Pd5Ag2Si3 (space group P-1) by r2SCAN meta-GGA → formation energy from the elements -0.48 eV per atom
CuInO₅As (space group P2₁/c) by r²SCAN+rVV10 → formation energy from the elements -1.43 eV per atom
Cu₃PSe₂S₂ (space group Pmn2₁), light: 638, lifetime: 1, gap: HSE06, bands: semilocal by a photovoltaic cell's simulation (drift-diffusion, with HSE06's gap and AMSET on r²SCAN's bands) → power conversion efficiency under 638 nm laser illumination 46.1 %, open-circuit voltage (VOC) at a laser wavelength of 638 nm 1.11 V, short-circuit responsivity under a 638 nm laser 493 mA/W, fill factor under 638 nm laser illumination 84 %
Nb₂F (space group C2/m), spin polarization neglected by r2SCAN meta-GGA → ρ 7.28 g/cm³, E_coh per atom 5.93 eV per atom, density of states at the Fermi energy 0.548 per eV per atom
Mo2O3 (space group Pbcn), (211) surface by r2SCAN meta-GGA → E_surf 1.69 J m-2
MoSr₂BaSe₆ (space group P1̄) by r2SCAN meta-GGA → formation energy from the elements -1.62 eV per atom
GeSb₂S₇ (space group P1) by r²SCAN+rVV10 → total magnetic moment per atom 0.00 μ_B/atom
Ga₂BeO₄ (space group Fd3̄m) by r2SCAN meta-GGA → ρ 5.62 g/cm³, E_coh per atom 5.22 eV per atom
GeSiON2 (space group Cm) by r2SCAN meta-GGA → formation energy from the elements -1.24 eV per atom
GaBa₂Se₃ (space group Cmce) by r2SCAN meta-GGA → ρ 4.79 g/cm³, decomposition energy (negative if stable) 69 meV per atom, E_coh per atom 4.17 eV per atom
Rh₃ScO₆ (space group P3̄m1) by r2SCAN meta-GGA → maximum local magnetic moment 0.65 μ_B, volume magnetization μ0M 0.00 T, unsigned degree of spin polarisation at EF 0.00 %, FM stabilisation energy against the most favourable competing order -17 meV per magnetic atom
TaNbO4 (space group Pc) by r2SCAN meta-GGA → compression modulus 242 GPa
IrCo₇Mg₄Y₄ (space group Cmm2) by GGA-PBEsol → formation energy from the elements -0.15 eV per atom
RhMn₂Ti (space group P4/nmm) by r2SCAN meta-GGA → formation energy from the elements -0.38 eV per atom
SnNiV₆ (space group Pm3̄) by r2SCAN meta-GGA → volume per atom 13.8 Å3/atom
Zr3Cd2B4 (space group P-3m1) by r2SCAN meta-GGA → shear modulus G 71.3 GPa, elastic modulus (E) 182 GPa
SnSe₃ (space group P2) by r²SCAN+rVV10 → volume per atom 27.4 Å3/atom
MgC (space group P-3m1) by r²SCAN+rVV10 → formation energy from the elements 0.04 eV per atom
(112̄0) GaInSbAs surface (space group P3m1) by r²SCAN+rVV10 → E_surf 0.37 J m-2
Ca2TiF6 (space group P-3m1) by r²SCAN+U → volume per atom 12.8 Å3/atom
(301̄) CrV₃Zr₄As₄ surface (space group P2₁/m) by r2SCAN meta-GGA → work function 3.73 eV
MoZr₃N₆ (space group C2/m) by r2SCAN meta-GGA → volume per atom 13.2 Å3/atom
ZnSr₄N₃ (space group C2/m), spin polarization neglected by r2SCAN meta-GGA → ρ 4.17 g/cm³, E_coh per atom 3.57 eV per atom, density of states at the Fermi energy 0.12 per eV per atom
TaSnAlO₆ (space group P4̄2₁m) by r²SCAN+rVV10 → ρ 7.19 g/cm³, decomposition energy (negative if stable) 41 meV per atom, E_coh per atom 6.41 eV per atom
Ti₄NiMgN₆ (space group C2/m) by r2SCAN meta-GGA → volume per atom 10.2 Å3/atom
NiAlSi (space group P-62m) by r2SCAN meta-GGA → shear modulus G 45 GPa, elastic modulus (E) 123 GPa
BPO₄ (space group Pc) by r²SCAN0 → volume per atom 10.3 Å3/atom [experiment: BPO4 (P3121): volume = 9.48 Å³/atom (diffraction)]
ScMoO3 (space group R3c) by HSE06 hybrid DFT → HSE06-calculated average altermagnetic (AM) splitting of opposite-spin bands 0.031 eV
Cu2Au4O3 (space group Pm) by r2SCAN meta-GGA (remark: the magnetic order is undecided) → maximum local magnetic moment 0.96 μ_B, volume magnetization μ0M 0.19 T, unsigned degree of spin polarisation at EF 5 %
BiGeSe₄ (space group P2₁/c) by r²SCAN+rVV10 → volume per atom 29.8 Å3/atom
Be₃MgO₄ (space group Cc) by r2SCAN meta-GGA → volume per atom 7.8 Å3/atom
Cr3ZnN (space group P-4m2) by r2SCAN meta-GGA → total magnetic moment per atom 0.00 μ_B/atom